{"formula": "InLu3Se5", "sg": "P21/m", "xc": "r²SCAN+rVV10", "formation energy [eV/atom]": -1.77}
{"formula": "Ta Σ5(310) CSL boundary with two atoms of boron", "xc": "Our DFT code (PBE)", "boundary energy [J/m²]": -1.22, "work of separation [J/m²]": 5.01, "embrittling potency [eV per solute]": -1.78}
{"formula": "Pt2RbGe2", "sg": "I4/mmm", "xc": "r2SCAN meta-GGA", "formation energy [eV/atom]": -0.48}
{"formula": "(100) Rh4LaBa surface", "sg": "F-43m", "xc": "DFT (PBE)", "surface energy [J/m2]": 1.01}
{"formula": "TiZnF6", "sg": "R-3", "xc": "r²SCAN+rVV10", "volume [Å³/atom]": 12.2}
{"formula": "SnS:Li ([Li] = 10^19.1 cm⁻³, growth temperature 400 °C, anion share 1)", "xc": "Our DFT code (r²SCAN)", "remark": "an upper limit", "log10 of the compensating charge per cm³": 12}
{"formula": "AlNiY", "sg": "P-62m", "xc": "r2SCAN meta-GGA", "volume [Å³/atom]": 18.1}
{"formula": "α-quartz SiO2", "sg": "P3221", "case": "(01-11) surface", "expt.": "SiO2 (amorphous): ionisation energy 9.4 eV", "xc": "r²SCAN+rVV10", "ionization energy [eV]": 8.35}
{"formula": "WTaSi4", "sg": "P6222", "case": "compare: mixture", "xc": "RPBE against the same mixture", "energy in RPBE above the mixture of its competing phases [meV per atom]": 36}
{"formula": "germanium–silicon containing 25% silicon and 10^19.4 aluminum atoms/cm³, annealed at 650 °C following growth at 850 °C in a hydrogen ambient of 10^−1.5 bar", "xc": "Our DFT code (r²SCAN)", "log10 of the holes per cm³": 19.40, "acceptor level [eV]": 0.0137, "supersaturation [eV]": -0.521}
{"formula": "PaYO4", "sg": "I41/amd", "xc": "r²SCAN+rVV10", "density [g/cm³]": 8.33, "energy above competing phases [meV/atom]": -157, "cohesive energy [eV/atom]": 7.84}
{"formula": "BaCO3", "sg": "Pmmn", "xc": "DD-r²SCANH with spin-orbit coupling", "excess of the least direct gap over the band gap by DD-r2SCANH [eV]": 0.08}
{"formula": "PtRhSb2", "sg": "P-3m1", "xc": "BEEF-vdW", "volume [Å³/atom]": 20.9}
{"formula": "AlLa3", "sg": "Pm-3m", "expt.": "density 5.576 g/cm³ (cubic, X-ray density)", "xc": "DFT (PBE)", "density [g/cm³]": 5.96, "energy above competing phases [meV/atom]": 23, "cohesive energy [eV/atom]": 4.22, "states at Fermi level [per eV per atom]": 1.49}
{"formula": "(111) Ir2LaB2 surface", "sg": "Fddd", "xc": "RPBE", "energy of CH4's fragments side by side in RPBE [eV]": 0.27}
{"formula": "(0001) Hf4OS surface", "sg": "P63/mmc", "xc": "r2SCAN meta-GGA", "surface energy [J/m2]": 0.99}
{"formula": "CdSnCl6", "sg": "R-3", "xc": "r²SCAN+rVV10", "net magnetic moment [μB/atom]": 0.00}
{"formula": "YbPt", "sg": "Pm-3m", "xc": "r²SCAN+rVV10", "net magnetic moment [μB/atom]": 0.19}
{"formula": "Ga2S3", "sg": "I-4m2", "expt.": "Ga2S3 (Cc): volume 21.34 Å³/atom (294 K, diffraction)", "xc": "HSE06+D3", "volume [Å³/atom]": 21.6}
{"formula": "Cs6LaScAs4O16", "sg": "C2/m", "xc": "r2SCAN meta-GGA", "density [g/cm³]": 4.82, "cohesive energy [eV/atom]": 4.64}
{"formula": "TlF", "sg": "P213", "xc": "HSE06 hybrid DFT", "calculated band gap [eV]": 3.76}
{"formula": "WS2:Nb ([Nb] = 10^17.6 cm⁻³, growth temperature 1100 °C, anion share 0.8)", "xc": "VASP (PBEsol with hybrid band edges)", "remark": "in holes, at the solubility limit", "log10 of the doping limit per cm³": 20.50}
{"formula": "chalcopyrite AlCuSe2", "expt.": "band gap 2.7 eV (chalcopyrite, direct), density 4.7 g/cm³ (chalcopyrite)", "xc": "HSE06+D3", "calculated least direct gap [eV]": 2.48, "density [g/cm³]": 4.92, "energy above competing phases [meV/atom]": -50}
{"formula": "CaLiPO4", "sg": "I-4", "xc": "r²SCAN+rVV10", "net magnetic moment [μB/atom]": 0.00}